Simulation summary

When Fe2 Mn1 Ni1 (P2/m) is calculated with GGA-PBEsol (remark: doubtful), the atomic volume is 10.4 Å^3/atom.

We ran GGA-PBE on C3 In1 V4 (P6_3/mmc) ((0001)-plane biaxial strain: +4.5%, cell clamped out of plane) and found that its mean nearest-neighbor separation is 2.200 Å, its shortest V nearest-neighbour distance is 2.033 Å and its maximum first-shell V–neighbour separation r_max is 2.177 Å.

We ran WC on Si1 Sn1 (P6_3mc) and found that its atomic volume is 26.9 Å^3/atom.

When ScGaO3 (C2/m) (-3% uniaxial strain along [100]) is calculated with GLLB-SC, the conduction-band effective mass is 0.47 m₀.

When K2NiF4-type Ba2SnO4 ((001)-plane biaxial strain: -2.4%) is calculated with vdW-DF-C09, the E_strain is 13.42 meV atom⁻¹ and the average in-plane stress (σxx + σyy)/2 (tensile > 0) is -5.741 GPa.

We ran PET-OMat-S (machine-learned potential) on Cd1 Mg1 Te2 (P-4m2) (-2.4% axial strain in the [001] direction) (remark: without LO-TO splitting) and found that its highest-frequency Γ mode without LO–TO splitting is 244 cm-1.

We ran r²SCAN on Bi1 Ca2 Nb1 O6 (P4/mmm) (remark: doubtful) and found that its density of electronic states g(E) within roughly 0.2 eV on either side of the Fermi level is 0.139 states/eV per atom.

We ran TPSS on Nb1 Si6 Ta2 (C222) ((001)-plane biaxial strain: +1.5%) and found that its density of electronic states g(E) within roughly 0.2 eV on either side of the Fermi level is 0.345 states/eV per atom.

When Cu1 Ti1 (P-6m2) (at 5 gigapascals) is calculated with SCAN, the density of electronic states g(E) within roughly 0.2 eV on either side of the Fermi level is 0.958 states/eV per atom and the Fermi-surface average of vF is 3.244 10⁵ m/s.

When CsCl-type RuSi is calculated with GGA-PBE, the density of electronic states g(E) within roughly 0.2 eV on either side of the Fermi level is 0.123 states/eV per atom.

When Hf1 O4 V1 (Pmn2_1) is calculated with SCAN, the total magnetic moment per atom is 0.17 μB per atom.

When Bi1 Cl2 Cu1 Te1 (Cmcm) is calculated with MACE-MPA-0+D3(BJ) (machine-learned potential), the atomic volume is 24.9 Å^3/atom.

We ran GGA-PBE on wurtzite GaN ((0001)-plane biaxial strain: +1.5%, cell clamped out of plane) and found that its E_strain is 6.412 meV atom⁻¹ and its average in-plane stress (σxx + σyy)/2 (tensile > 0) is 5.726 GPa.

When TiNbO4 (Pca21) is calculated with GGA-PBE, the maximum first-shell Ti–neighbour separation r_max is 2.184 Å.

We ran GGA-PBE on Al1 Ga1 O3 (R3c) ((0001)-plane biaxial strain: -1%) (remark: doubtful) and found that its εzz (z normal to the (0001) plane) is 0.596 %.

We ran TPSS on C4 Sc1 Ti3 (Cmmm) ((010)-plane biaxial strain: -3%) and found that its density of electronic states g(E) within roughly 0.2 eV on either side of the Fermi level is 0.246 states/eV per atom.

We ran CHGNet 0.3.0 (machine-learned potential) on Hf2 Mo1 O8 Ti1 (P-42m) and found that its single-crystal elastic constant C11 is 358.1 GPa, its single-crystal elastic constant C12 is 173.8 GPa, its single-crystal elastic constant C13 is 160.6 GPa, its single-crystal elastic constant C33 is 370.4 GPa and its single-crystal elastic constant C44 is -13.42 GPa.

When Al1 In1 Se3 (P6_3/mmc) is calculated with GGA-PBE, the single-crystal elastic constant C44 is 30.27 GPa.

When CdSe (Fm-3m) is calculated with GGA-PBEsol, the Hill-averaged Poisson ratio is 0.314, the polycrystalline longitudinal sound velocity is 3.983 km/s, the transverse wave speed cT in a polycrystalline solid is 2.073 km/s and the Debye temperature derived from elastic moduli is 245.1 K. Experiment gives CdSe (P63mc) a Poisson's ratio of 0.37, a longitudinal speed of sound of 3.63 km/s, a transverse speed of sound of 1.622 km/s (polycrystal, 295 K, ultrasonic pulse-echo) and a Debye temperature of 181 K.

When C1 N1 Zr2 (C2/m) is calculated with r²SCAN, the density of electronic states g(E) within roughly 0.2 eV on either side of the Fermi level is 0.243 states/eV per atom.

When Ce2GaSb4As (Cmmm) is calculated with GGA-PBEsol, the atomic volume is 23.6 Å^3/atom.

When Ca1 O6 Sr1 Ti2 (I-42m) is calculated with HSE, the computed smallest direct gap is 3.629 eV.

When Si4 Ti1 W1 Zr2 (Pm) is calculated with revPBE, the density of electronic states g(E) within roughly 0.2 eV on either side of the Fermi level is 0.569 states/eV per atom.

When CaCo4O8 (R-3m) is calculated with revPBE, the highest spin moment of any atom is 0.436 μB.

We ran RPBE on Co1 Cu1 P1 Sb1 (P3m1) and found that its density of electronic states g(E) within roughly 0.2 eV on either side of the Fermi level is 0.548 states/eV per atom and its Fermi-surface average of vF is 4.835 10⁵ m/s.

When Ga1 In1 S2 (P6_3mc) is calculated with PBE+D3(BJ) (remark: without LO-TO splitting), the highest-frequency Γ mode without LO–TO splitting is 323 cm-1.

We ran PW91 on Ga1 In1 P2 (P3m1) ((0001)-plane biaxial strain: -1.6%) and found that its atomic volume is 23.4 Å^3/atom.

When Pb1 Se2 Ta1 (P-6m2) is calculated with GGA-PBEsol, the (ρλ)_ab is 13.85 10⁻¹⁶ Ω m² and the c-axis resistivity scaling figure of merit (ρ0λ) is 53.94 10⁻¹⁶ Ω m².

When a free-standing 2D crystal of Hf2 S8 Sn1 Ti1 is calculated with HSE, the computed smallest direct gap is 1.507 eV.

We ran DFT-LDA on Pb2SSe (R-3m) and found that its heat of formation is -0.59 eV/atom.

When PbF2 (Fm-3m) (+2.4% biaxial strain in the (001) plane) is calculated with HSE06@PBE, the computed band gap is 5.61 eV. Measurements on unstrained PbF2 (CaF2 type, Fm-3m) find a band gap of 5.0 eV (approximate).

When Au2 In1 Yb1 (Fm-3m) ((111)-plane biaxial strain: +0.75%) is calculated with CHGNet 0.3.0 (machine-learned potential), the atomic volume is 21.5 Å^3/atom. Measurements on unstrained Au2 In1 Yb1 (Fm-3m) find a volume of 20.18 Å³/atom (diffraction).